First-principles data

C2 O4 Pb1 (space group P-1), -0.5% isotropic strain within the (001) plane; rev-vdW-DF2; unit-cell edge length a 5.508 angstrom; b-axis length 5.641 angstrom; c lattice constant 6.873 angstrom; density 5.343 g/cm³; mean nearest-neighbor separation 1.440 angstrom; minimum first-shell coordination distance d_min of C 1.259 angstrom
Al4 As1 Sb3 (space group Amm2); GGA-PBEsol (remark: without LO-TO splitting); highest optical phonon frequency at Γ 348 cm^-1
Co3 Fe1 Mn1 Pd3 (space group Pmmm); GGA-PBE (remark: doubtful); mean atomic volume 13 Å3/atom
NiAs-type NiS, +2.4% isotropic strain within the (0001) plane; GGA-PBE; mean atomic volume 14 Å3/atom [expt.: unstrained NiS (P63/mmc): volume 13.71 Å³/atom (300 K, diffraction)]
rocksalt NbN; GGA-PBEsol; incompressibility 335 GPa [expt.: bulk modulus 319 GPa (on a polycrystal)]
chalcopyrite CuInSe2 (space group I-42d); MACE-MPA-0+D3(BJ) (machine-learned potential) (remark: without LO-TO splitting); highest optical phonon frequency at Γ 214 cm^-1 [expt.: highest zone-centre phonon 212 cm⁻¹ (unpolarised far-infrared reflectivity)]
Ag1 Ta1 (space group Cmmm); RPBE; mean atomic volume 18 Å3/atom
TaRhRu2 (space group P4/mmm); GGA-PBEsol; density 14.13 g/cm³; mean nearest-neighbor separation 2.714 angstrom; unit-cell edge length a 3.839 angstrom; c lattice constant 3.877 angstrom; average Ru-site bond length (12 nearest neighbors) 2.723 angstrom
Hf1 O8 Zr3 (space group P-4m2); HSE06@PBE; calculated energy band gap 6.2 eV
B1 CrN, fixed VN cell; r²SCAN; magnetization M 1.4 μB per atom
Au1 Ni1 Se2 (space group Amm2); SevenNet-0 (machine-learned potential); mean atomic volume 22 Å3/atom
Hf2TiCN2 (space group I4mm), +0.5% biaxial strain in the (001) plane; PW91; average DOS within approximately ±0.2 eV of the Fermi level 0.323 states/eV per atom
Li2TaNbO6 (space group R3), +1.6% uniaxial strain along [1-100]; PET-OMAD-S (machine-learned potential); mean atomic volume 11 Å3/atom
Ru2 W1 (space group Fd-3m); PET-MAD-S 1.6 (machine-learned potential) (remark: without LO-TO splitting); highest optical phonon frequency at Γ 330 cm^-1
HgBe3S3Se (space group P3m1); SevenNet-0 (machine-learned potential); mean atomic volume 17 Å3/atom
Hg2 Mg1 N2 (space group P-3m1); LDA; average DOS within approximately ±0.2 eV of the Fermi level 0.465 states/eV per atom
Al1 Ti1 (space group P-6m2), pressure: 12 GPa; RPBE; mean atomic volume 15 Å3/atom
B4 Co1 Fe2 Ni1 (space group Pm), +3% isotropic strain within the (010) plane; GGA-PBEsol; d_max from Co to its first coordination shell 2.180 angstrom; strain perpendicular to the (010) plane -2.903 %
As2 In3 Sb1 (space group P3m1); PET-MAD-S 1.6 (machine-learned potential); lowest Γ-point phonon frequency excluding acoustic modes (imaginary reported as negative) 37.05 cm^-1
CsAgF3 perovskite; SevenNet-0 (machine-learned potential); heat of formation -1.8 eV atom⁻¹
In8Te2Se3S3 (space group P3m1), -1.6% uniaxial strain along [1-100]; PBE+D3(BJ); avg. transverse strain ε_T 0.433 %
Ca2 O6 Ru1 Ti1 (space group I4/m), fixed Sr2TiRuO6 cell; PBE+rVV10L; magnetization M 0.2 μB per atom
Ge1 O6 Si2 (space group C2); GGA-PBEsol; mean atomic volume 13 Å3/atom
Ge2 S5 Sc2 (space group P-3m1); LDA; hole effective mass m_h* harmonically averaged over directions 0.465 m0; Voigt–Reuss–Hill shear modulus 30.68 GPa; Hill-averaged Young's modulus 77.46 GPa; C11 128.9 GPa; C12 34.76 GPa
Sn4Ge3 (space group C2/m); revPBE; mean atomic volume 26 Å3/atom
WPtS2Se2 (space group C2/m); rVV10; mean atomic volume 21 Å3/atom
Al2 O6 Sr1 Zr1 (space group R32); GGA-PBEsol; mean atomic volume 10 Å3/atom
Al1 Ni1 (space group P213); GGA-PBE; mean atomic volume 12 Å3/atom [expt.: Al1 Ni1 (Pm-3m): volume 11.96 Å³/atom (diffraction)]
Ba3HfTi2O9 (space group Pmm2), +1.6% uniaxial strain along [010], other dimensions held; GGA-PBE; strain energy 2.694 meV/atom; uniaxial normal stress (compression negative) 4.150 GPa
Ag5 Mg1 P1 (space group P4/mmm); GGA-PBEsol; density 8.124 g/cm³; mean nearest-neighbor separation 2.655 angstrom; unit-cell edge length a 4.217 angstrom; c lattice constant 6.835 angstrom; average distance from the Ag site to its first coordination shell 2.773 angstrom
C1 O2 Sn2, 2D slab; r²SCAN; IP 7.3 eV
Ge7 Pb1 (space group Pmm2); PET-OMat-S (machine-learned potential); Voigt–Reuss–Hill shear modulus 31.54 GPa; Hill-averaged Young's modulus 78.06 GPa; ν (Hill average) 0.238; speed of sound (longitudinal, polycrystalline) 4.017 km s⁻¹; transverse elastic wave velocity in the polycrystal 2.356 km s⁻¹; θ_D from the mean sound velocity 262.0 K